First-principles data

| formula | space group | case | functional | volume [Å³/atom] | expt. |
|---|---|---|---|---|---|
| ZnSiN2 | R3m | - | revPBE | 11.0 | - |
| Al2C4Hf3Nb3 | No. 164 | +1.5% uniaxial strain along [0001] | PBE | 14.6 | - |
| Ga5Mn2Tl4Y3 | No. 71 | - | PBE | 21.4 | - |
| cubic PSn | - | - | r2SCAN | 21.4 | - |
| GeMg2O6Ti | No. 146 | at 20 GPa | r2SCAN | 9.1 | - |
| Cd3SeTe2 | No. 156 | - | PET-OMat-S (machine-learned potential) | 34.1 | - |
| ordered ScGa0.5Al0.5O3 | No. 146 | - | PBE | 10.6 | - |
| Co3Ni2Pd5 | No. 156 | at 2.5 GPa | PBE | 13.2 | - |
| ordered Al0.75Ga0.25Bi | No. 215 | -1% biaxial strain in the (001) plane | PET-MAD-S 1.6 (machine-learned potential) | 32.0 | - |
| Ca2CuO3 | No. 71 | - | PBE | 13.0 | volume 12.56 Å³/atom (diffraction) |
| ordered Al0.5Ga0.5Sb | No. 115 | - | PBE | 30.1 | - |
| InSbSeTe2 | No. 160 | - | PET-OMat-S+D3(BJ) (machine-learned potential) | 28.8 | - |